compound  symmetry  case  theory  remark  result  experiment
monoclinic WSrRa2O6  C2/m, No. 12  -  DFT (r2SCAN)  without LO-TO splitting  highest-frequency Γ mode without LO–TO splitting 814 1/cm  -
orthorhombic HfSc2S4  Cmmm, No. 65  -  DFT-PBEsol  -  electronic density of states near the Fermi level (within about 0.2 eV) 0.407 states/eV per atom; polycrystalline shear modulus in the Voigt-Reuss-Hill approximation 55.39 GPa; Young's modulus E in the Hill approximation 135.5 GPa; ν (Hill average) 0.223; longitudinal wave velocity of the polycrystalline aggregate 5.589 km/s; S-wave velocity of the polycrystalline material 3.337 km/s  -
rhombohedral Bi2Ag3K3  R-3m, No. 166  -  MACE-MPA-0 (machine-learned potential)  -  C44 7.99 GPa; ν (Hill average) 0.315; longitudinal wave velocity of the polycrystalline aggregate 2.446 km/s; S-wave velocity of the polycrystalline material 1.270 km/s; Debye characteristic temperature from elastic data 131.8 K  -
monoclinic RaN2  C2/c, No. 15  -  r²SCAN-L  -  electronic density of states near the Fermi level (within about 0.2 eV) 0.582 states/eV per atom  -
orthorhombic AlAg2Ca3  Cmmm, No. 65  -  DFT (r2SCAN)  -  calculated band gap 0.00 eV  -
La3In2  I4/mmm  -  DFT (r2SCAN)  doubtful: it relaxed to a cell whose proportions differ from the given one's by over 8%  V/N 32.0 Å^3/atom  -
triclinic BaSiTe3  P-1, No. 2  -  hybrid DFT (HSE06)  doubtful  reciprocal of the direction-averaged inverse hole effective mass 0.894 m₀  -
B2 FeCo  -  -1.2% biaxial strain in the (110) plane  MEAM (force field)  -  strain energy 4.712 meV per atom; average in-plane stress (tensile positive) -5.533 GPa  -
CaLiScIn  F-43m  -  SOGGA  -  C44 41.37 GPa; ν (Hill average) 0.229; longitudinal wave velocity of the polycrystalline aggregate 4.772 km/s; S-wave velocity of the polycrystalline material 2.828 km/s; Debye characteristic temperature from elastic data 323.6 K  -
monoclinic CuAuRb2Se2  C2/m, No. 12  -  DFT-PBEsol  -  lowest optical phonon frequency at Γ (imaginary shown as negative) 24.40 1/cm; relative permittivity εr (electronic contribution, averaged over directions) 5.130; directionally averaged long-wavelength refractive index 2.265  -
rhombohedral ZnLaSbN  R3m, No. 160  -  HSEsol+SOC  -  V/N 22.4 Å^3/atom  -
orthorhombic GaAlTe3  Cmc21, No. 36  -  DD-PBE0  -  calculated Eg^dir 1.318 eV  -
tetragonal V3HfP2  I4mm, No. 107  -  DFT (r2SCAN)  -  lattice parameter along the a axis 3.552 Å; lattice parameter c 13.27 Å; calculated density 7.802 g cm⁻³; mean nearest-neighbour (NN) spacing 2.501 Å  -
tetragonal AlGaPbSe4  P4/nbm, No. 125  -  DFT-PBEsol  -  formation energy -0.67 eV/atom  -
MgCdO2  R3m  -  DFT-PBEsol  -  incompressibility 108 GPa  -
monoclinic InAu5Ag  Cm, No. 8  -  PET-OMAD-S (machine-learned potential)  -  incompressibility 135 GPa  -
monoclinic AgCNS  -  -  DFT-PBEsol  without LO-TO splitting  highest-frequency Γ mode without LO–TO splitting 2139 1/cm  highest zone-centre phonon = 2150 cm⁻¹ (powder, Raman)
Zn5Se4Te  I-4m2  +2% biaxial strain in the (100) plane  DFT (r2SCAN)  -  V/N 24.5 Å^3/atom  -
trigonal Ga5InSb6  P3m1, No. 156  -3% biaxial strain in the (10-10) plane  HSE12s  -  V/N 28.5 Å^3/atom  -
half-Heusler yttrium platinum antimonide  -  -0.75% uniaxial strain along [111]  DFT (r2SCAN)  -  V/N 23.7 Å^3/atom  unstrained YPtSb (F-43m): volume = 23.05 Å³/atom (diffraction)
orthorhombic Hf3CN2  Immm, No. 71  on the lattice of Hf3BN2  optB88-vdW  -  calculated band gap 0.00 eV  -
orthorhombic silicon disulfide  Ibam, No. 72  -0.75% uniaxial strain along [010]  rev-vdW-DF2  -  strain energy 0.043 meV per atom; tension-positive uniaxial stress -0.036 GPa  -
tetragonal ordered Mg0.4Cd0.6Se  I-4m2, No. 119  +1% biaxial strain in the (001) plane  DFT (r2SCAN)  -  V/N 27.9 Å^3/atom  -
Sr3SSe2  P-3m1  -  MACE-MPA-0+D3(BJ) (machine-learned potential)  without LO-TO splitting  highest-frequency Γ mode without LO–TO splitting 232 1/cm  -